Benchmark for Lu2Cu(SO4)2(TeO3)2 (P-1)

### Volume
| source | value | notes |
|---|---|---|
| r²SCAN | 14.05 Å³/atom | calculated |
| r2SCAN+rVV10 | 13.68 Å³/atom | calculated |
| r2SCAN+U | 14.05 Å³/atom | calculated |
| expt. | 13.99 Å³/atom | 298 K, diffraction |